1. ZrLaSi (space group P4/nmm, #129): optB86b-vdW ΔEf -0.61 eV/atom
2. PdPtCuHf (space group Pmmm, #47): DFT (PBEsol) ΔEf -0.62 eV/atom
3. Nb5Ge (space group Cmmm, #65): DFT (PBEsol) ΔEf -0.19 eV/atom
4. In2Al2N3Sb (space group Cm): DFT (LDA) (remark: doubtful: it includes the strain energy of another functional's geometry) ΔEf -0.34 eV/atom
5. MoW2TaN4 (space group Pmm2, #25): DFT (PBEsol) ΔEf -0.60 eV/atom
6. PbHgO3 (space group R3c, #161): DFT (r2SCAN) ΔEf -0.71 eV/atom
7. Nb4CN3 (space group P2/m): DFT (PBEsol) ΔEf -1.15 eV/atom
8. Hf2TiS5Se (space group Cm): DFT (LDA) (remark: doubtful: it includes the strain energy of another functional's geometry) ΔEf -1.54 eV/atom
9. AlCu7 (space group P-6m2, #187): DFT (PBEsol) ΔEf -0.10 eV/atom
10. Nb2TiN3 (space group Cm, #8): BEEF-vdW ΔEf -1.17 eV/atom
11. Ga2Pd3Ba (space group P6/mmm, #191): DFT (r2SCAN) ΔEf -0.78 eV/atom
12. WTaSi2C4 (space group P3m1, #156): r2SCAN+SOC ΔEf 0.03 eV/atom
13. Ce3GaN (space group Pm-3m): MACE-MPA-0 (machine-learned potential) ΔEf -0.82 eV/atom
14. PdNi2Nb3Ti6 (space group Cmmm, #65): DFT (LDA) (remark: doubtful: it includes the strain energy of another functional's geometry) ΔEf -0.22 eV/atom
15. Sn3S4Se2 (space group Cm, #8): DFT (LDA) ΔEf -0.46 eV/atom
16. Al4NPAs2 (space group Amm2): DFT (r2SCAN) ΔEf -0.63 eV/atom
17. Al3GaAsSb3 (space group Amm2, #38): PET-OMAD-S (machine-learned potential) ΔEf -0.16 eV/atom
18. AlIn3As3Sb (space group Pmm2, #25): DFT (r2SCAN) ΔEf -0.38 eV/atom
19. Hg2Cd2SeS3 (space group C2, #5): PET-MAD-S 1.6 (machine-learned potential) ΔEf -0.52 eV/atom
20. TiRuIrPt (space group Pmmm): BEEF-vdW ΔEf -0.61 eV/atom
21. Cu2Si2S3O3 (space group Pmm2, #25): PBEsol+D3(BJ) (remark: doubtful: it includes the strain energy of another functional's geometry) ΔEf -1.01 eV/atom
22. Cs2GeCl4Br2 (space group I4/mmm, #139): PET-MAD-S 1.6 (machine-learned potential) ΔEf -1.59 eV/atom
23. Ga6PNSb4 (space group C222, #21): DFT (PBEsol) ΔEf -0.03 eV/atom
24. NbOClBr2 (space group C2, #5): DFT (LDA) (remark: doubtful: it includes the strain energy of another functional's geometry) ΔEf -1.80 eV/atom
25. ScGaAg2S4 (space group I-4, #82): PET-OMAD-S (machine-learned potential) ΔEf -0.81 eV/atom
26. TiZrC (space group C2/m, #12): vdW-DF3-opt1 ΔEf -0.70 eV/atom
27. InLaF6 (space group Fm-3m, #225): hybrid DFT (HSE06) ΔEf -3.47 eV/atom
28. Mg3Sc3Au2 (space group P-62m): hybrid DFT (HSE06) ΔEf -0.47 eV/atom
29. PdPtFeNb (space group I-4m2, #119): DFT (r2SCAN) ΔEf -0.33 eV/atom
30. wurtzite boron phosphide: TM ΔEf -0.39 eV/atom [measured: BP (F-43m): formation enthalpy = -115.5 kJ/mol (298 K, fluorine combustion calorimetry)]
31. Al3Pd4La (space group R-3m, #166): DFT (PBEsol) ΔEf -0.87 eV/atom
32. ZnCa2O3 (space group P-3m1, #164): MACE-MPA-0 (machine-learned potential) ΔEf -2.51 eV/atom